niobium diselenide, neutral Se-site vacancy in a sheet, 36-atom simulation cell, Nb-rich chemical potentials by PET-MAD-S 1.6 (machine-learned potential) -> defect formation energy -0.04 eV
Li2MgMn3O8 (R-3m), neutral Mn-on-Li antisite, 28-atom cell by optB88-vdW -> net spin moment of the cell 22 μB, largest spin moment on one atom 4.239 μB
Co2Si (Pnma), (100) surface, 7.2 Å film by PBEsol -> surface energy 2.75 J/m2
orthorhombic AsFeSb(100) slab (Pmn2$_1$), 6.0 Å thick film by PBEsol (remark: doubtful) -> mean distance to the nearest neighbour 2.312 Å, distance between the film's outermost nuclei 4.514 Å, shortest distance between two atoms 2.223 Å
graphite (carbon) (P6$_3$/mmc), ultrathin sheet, 2 monolayers by r2SCAN+rVV10 (remark: doubtful) -> work function 4.32 eV; vs experimental value: C (graphene, P63/mmc): work function 4.5 eV (monolayer, UPS)
beta-tin(110) slab, 4.2 Å thick film by LDA -> work function 4.64 eV; vs experimental value: Sn (β, I41/amd): work function 4.39 eV (photoelectric threshold)
h-magnesium oxide(0001) slab, 10.6 Å thick film by PBE -> ionization energy 5.53 eV; vs experimental value: MgO (Fm-3m): ionisation energy 9.1 eV (UPS)
monoclinic Cu$_5$In$_3$O$_4$ (P2) by PW91 (remark: doubtful: it includes the strain energy of another functional's geometry) -> energy of formation -0.50 eV/atom